C4H4Br2N2 (P-1): calculated and measured properties

Volume. Calculations give 13.09 Å³/atom with r2SCAN+rVV10 and 13.46 Å³/atom with r2SCAN+D4. In the lab it is 13.69 Å³/atom (174 K, diffraction).